Q: What does SevenNet-l3i5 (machine-learned potential) give for CaAuZn2Sn (I4mm, tetragonal)?
A: The bulk modulus is 52 GPa.

Task: estimate the r²SCAN result for marcasite FeS2 (Pnnm) (at 8 GPa).
Answer: bulk modulus 193 GPa
Measurements on FeS2 (Pnnm) find a bulk modulus of 146.5 GPa (powder, high-pressure X-ray diffraction).

Task: estimate the MACE-MPA-0 (machine-learned potential) result for MgAg2ZrSe4 (I-42m, tetragonal).
Answer: bulk modulus 37 GPa

Task: estimate the PET-OMat-S (machine-learned potential) result for KNaCd2BiAs (Imm2).
Answer: bulk modulus 17 GPa

Task: estimate the EAM (force field) result for NiAgAl2 (R3m, rhombohedral).
Answer: bulk modulus 107 GPa

Q: What does r²SCAN give for Sc2Se3 (R-3c)?
A: The bulk modulus is 72 GPa.

Task: estimate the SevenNet-0 (machine-learned potential) result for Rb2CdF4 (I4/mmm, tetragonal).
Answer: bulk modulus 34 GPa

Task: estimate the PET-OMat-S+D3(BJ) (machine-learned potential) result for Cd3Mg2S4Te (R3m, rhombohedral).
Answer: bulk modulus 53 GPa